DFT results

Ba3Pa2O5N2 (I4/mmm) | r2SCAN | ΔHf -2.89 eV per atom
FrAl5S8 (C2/m, no. 12) | r2SCAN | ΔHf -1.27 eV per atom
NaCuRhF6 (P42nm, no. 102) | r2SCAN | ΔHf -2.08 eV per atom
SrIr3Si2 (Imma, no. 74) | r2SCAN | ΔHf -0.84 eV per atom
Tc3Se4I (P21/c) | r2SCAN+rVV10 | ΔHf -0.60 eV per atom
HgPoI (C2/m, no. 12) | r2SCAN+rVV10 | ΔHf -0.20 eV per atom
Ca2Cu3AgAl4 (P-4m2, no. 115) | r2SCAN | ΔHf -0.26 eV per atom
SrNi2In9 (P6/mmm, no. 191) | r2SCAN | ΔHf -0.23 eV per atom
NpOF (Pmmn, no. 59) | r2SCAN | ΔHf -3.83 eV per atom
AgGa4Sn (C2/m, no. 12) | r2SCAN | ΔHf 0.13 eV per atom
ZnPtRh2O6 (Cmmm, no. 65) | r2SCAN | ΔHf -0.96 eV per atom
Co2FeAl (P4/mmm) | r2SCAN | ΔHf -0.36 eV per atom [experimental value: Co2FeAl (alloy, Pm-3m): formation enthalpy = -90 kJ/mol, or -0.2332 eV/atom (298 K, high-temperature direct synthesis calorimetry)]
CaPH (P21/m, no. 11) | r2SCAN | ΔHf -0.87 eV per atom
MgFe2PaO6 (R3, no. 146) | r2SCAN+U | ΔHf -2.65 eV per atom
Au(AsF6)F (P21/c, no. 14) | r2SCAN+rVV10 | ΔHf -1.85 eV per atom
Y4MgZn2Ga (R-3m, no. 166) | r2SCAN | ΔHf -0.39 eV per atom
Ca6Pb2NCl (Fm-3m, no. 225) | r2SCAN+rVV10 | ΔHf -1.18 eV per atom
Y3PtGa3 (C2/m, no. 12) | r2SCAN | ΔHf -0.94 eV per atom
zinc difluoride (P42/nmc, no. 137) | r2SCAN | ΔHf -2.53 eV per atom [experimental value: ZnF2 (P42/mnm): formation enthalpy = -2.641 eV/atom (298 K, fluorine bomb calorimetry)]
MgPt2 (Pnma, no. 62) | r2SCAN | ΔHf -0.70 eV per atom
NaB12CP (Ima2, no. 46) | r2SCAN | ΔHf -0.28 eV per atom
Na2RuOsO6 (P21/c) | r2SCAN | ΔHf -1.42 eV per atom
La2Pd4AlSn (P-3m1, no. 164) | r2SCAN | ΔHf -0.87 eV per atom
CrPSeS3 (C2/m, no. 12) | r2SCAN+rVV10 | ΔHf -0.57 eV per atom
LaY2PuO8 (Cmmm, no. 65) | r2SCAN | ΔHf -3.26 eV per atom
Rb3Ba2NpS6 (C2/m) | r2SCAN+rVV10 | ΔHf -1.85 eV per atom
Zr2TiIr3 (Immm, no. 71) | r2SCAN | ΔHf -1.00 eV per atom
TlZn4Sb3O12 (R3, no. 146) | r2SCAN | ΔHf -1.57 eV per atom
LaRhGa2Al4 (P4/mmm, no. 123) | r2SCAN | ΔHf -0.73 eV per atom
NaZnHf2F11 (C2/m, no. 12) | r2SCAN | ΔHf -3.66 eV per atom
MgHf5 (P-62m, no. 189) | r2SCAN | ΔHf 0.07 eV per atom
hydrogen sulphide (I41/acd, no. 142) | r2SCAN+rVV10 | ΔHf -0.13 eV per atom